| Crystal | Symmetry | Case | Functional | Average volume per atom [Å³ per atom] | experiment |
|---|---|---|---|---|---|
| Ba | I4/mmm | - | PET-OMAD-S (machine-learned potential) | 59 | Ba (Im-3m): volume 63.44 Å³/atom (300 K, diffraction) |
| Hf2ZrS6 | R-3 | +1% biaxial strain in the (0001) plane | SevenNet-0+D3(BJ) (machine-learned potential) | 22 | - |
| SnPb5C4Ge2 | P3m1 | - | PET-MAD-S 1.6 (machine-learned potential) | 22 | - |
| GeSi5N8 | I-4 | +1.6% biaxial strain in the (001) plane | GFN1-xTB (tight binding) | 11 | - |
| MnPtNi2 | Pmm2 | -1.6% biaxial strain in the (010) plane | SevenNet-0 (machine-learned potential) | 12 | - |
| matlockite-type SrFCl | P4/nmm | - | PET-MAD-S 1.6 (machine-learned potential) | 20 | volume 19.74 Å³/atom (diffraction) |
| ordered ScTe0.5Se0.5 | P3m1 | -2.25% uniaxial deformation along [1-100] | PBE+D3(BJ) | 24 | - |
| ZnSiO3 | C2/m | (010)-plane biaxial strain: -2.4% | CHGNet 0.3.0 (machine-learned potential) | 10 | unstrained ZnSiO3 (C2/c): volume 11.05 Å³/atom (diffraction) |
| PtPdSi2 | Pmn21 | - | SevenNet-0 (machine-learned potential) | 15 | - |
| ordered TiSi0.75Ge0.25 | P2/m | - | DFT (PBEsol) | 15 | - |
| hexagonal delafossite ScCuO2 | - | - | PET-OMat-S (machine-learned potential) | 13 | volume 12.79 Å³/atom (300 K, diffraction) |
| ordered In0.5Al0.5P0.5As0.5 | P3m1 | - | DFT-LDA | 24 | - |